Simulation summary

* Ir4Ni2Pd3 (space group Immm): MS0 density of electronic states g(E) within roughly 0.2 eV on either side of the Fermi level 1.483 states/eV per atom
* gallium tantalate (space group P1): PET-MAD-S 1.6+D3(BJ) (machine-learned potential) average volume per atom 10.6 Å³ per atom
* Fe2CoNi9 (space group P4/mmm): SCAN+rVV10 density of electronic states g(E) within roughly 0.4 eV on either side of the Fermi level 0.720 states/eV per atom, spin polarisation near the Fermi level -61.14 %, maximum local spin moment 3.141 μ_B
* Heusler Co2FeIn (space group Fm-3m): PET-OMat-S (machine-learned potential) shear modulus (VRH average) 57.40 GPa, VRH Young's modulus 153.5 GPa, second-order elastic constant C11 196.9 GPa, second-order elastic constant C12 137.3 GPa, second-order elastic constant C44 88.84 GPa, ν (Hill average) 0.337
* PuIr3B2 (space group P6/mmm), +1.6% biaxial strain in the (0001) plane: MGGAC net magnetic moment μ 0.88 μB/atom
* ordered CuZn0.5Cd0.5GaS3 (space group P1), ε_biax = +2.4% in the (001) plane, all other strains zero: BEEF-vdW CBM effective mass 0.12 mₑ
* Ga3Al5N8 (space group P1), P1 order with 50% unlike pairs: r²SCAN ΔE relative to the Pm ordered structure (50% unlike pairs) -3.257 meV/atom
* ferrous pyrophosphate (space group C2/m), uniaxial strain ∥ [010]: +1%: HSE06 net magnetic moment μ 0.73 μB/atom
* Ca3YPt4 (space group I4/mmm), +1.5% uniaxial deformation along [001], cell otherwise fixed: r2SCAN+D3(BJ) density of electronic states g(E) within roughly 0.2 eV on either side of the Fermi level 0.300 states/eV per atom, ΔE vs. the undeformed cell 1.999 meV/atom, σ_uniaxial (tensile > 0) 2.036 GPa
* HgSb2SeSCl2 (space group Cm): GW (G0W0 from HSE06) calculated E_g 2.28 eV
* HfCr3C2N2 (space group C2/m): PBEsol density of electronic states g(E) within roughly 0.2 eV on either side of the Fermi level 0.407 states/eV per atom
* LuInC3N6 (space group R3): HSE06 calculated E_g 3.75 eV
* AgGaSe2O8 (space group C2/m), uniaxial strain ∥ [001]: +2.4%: HSE06 calculated minimum vertical band gap 3.449 eV, ΔE vs. the undeformed cell 0.249 meV/atom, σ_uniaxial (tensile > 0) 0.519 GPa
* Pt5ZnAl2 (space group Cmmm): PBEsol density of electronic states g(E) within roughly 0.2 eV on either side of the Fermi level 0.162 states/eV per atom
* antifluorite magnesium plumbide: PBEsol enthalpy of formation -0.11 eV per atom; vs measured: formation enthalpy = -52.72 kJ/mol
* LiAlSe2 (space group I-42d): DD-RSH-CAM calculated E_g 4.57 eV; vs measured: LiAlSe2 (Pna21): band gap = 3.6 eV (powder, optical band gap)
* Ti3Sn (space group Pm-3m), -1.6% biaxial strain in the (001) plane: r2SCAN+SOC average band velocity magnitude at E_F 1.902 10⁵ m/s, ΔE vs. the undeformed cell 2.942 meV/atom, mean in-plane normal stress in the tension-positive convention -1.455 GPa
* 1T-zirconium ditelluride, sheared by +1.2% between the [11-20] and [1-100] axes: HSE06+D3(BJ) density of electronic states g(E) within roughly 0.2 eV on either side of the Fermi level 0.136 states/eV per atom
* Sn5Se6 (space group C2/m): PBEsol average volume per atom 26.8 Å³ per atom
* titanium orthosilicate (space group Pmmm): rigid-ion Morse (force field) bulk modulus B_0 265 GPa
* Lu3O4I (space group P4/mmm): PBEsol calculated minimum vertical band gap 1.077 eV
* CsCrTe2 (space group R3m), at a pressure of 0.5 GPa: HSE06 maximum local spin moment 3.343 μ_B
* V8Au (space group I4/mmm): MACE-MPA-0 (machine-learned potential) bulk modulus B_0 168 GPa
* Zr2GeP3 (space group P-4m2): LDA density of electronic states g(E) within roughly 0.2 eV on either side of the Fermi level 0.315 states/eV per atom
* C4H10N2S4 (space group P21/c): LDA calculated E_g 0.36 eV
* VTaMnGe (space group F-43m): r²SCAN (remark: doubtful: a missing or small moment may come from starting with too little spin, or none) enthalpy of formation 0.18 eV per atom
* CdHg2S3 (space group Cc): GAM threshold energy for strong absorption (10 per micrometer) 1.907 eV, optical reflectivity at a wavelength of 589 nm 25.27 %, n(589 nm) 2.889, optical extinction coefficient at a wavelength of 589 nm 0.583, n(193 nm) 1.847, optical extinction coefficient at a wavelength of 193 nm 1.419
* ordered Sc2AgIn0.5Al0.5 (space group R-3m): r²SCAN density of electronic states g(E) within roughly 0.2 eV on either side of the Fermi level 0.658 states/eV per atom
* Sn2GeSeTe2 (space group P3m1): GLLB-SC CBM effective mass 0.33 mₑ
* ordered AgAlS1.5Te0.5 (space group C2): PET-MAD-S 1.6 (machine-learned potential) frequency of the lowest Γ-point optical mode (negative values denote imaginary frequencies) 27.68 cm-1
* Si5Ge6C (space group P3m1): MS2 enthalpy of formation 0.25 eV per atom
* Pb2ScBiSn2O9 (space group Cmmm): MACE-MPA-0 (machine-learned potential) (remark: without LO-TO splitting) highest Γ-point phonon frequency 735 cm-1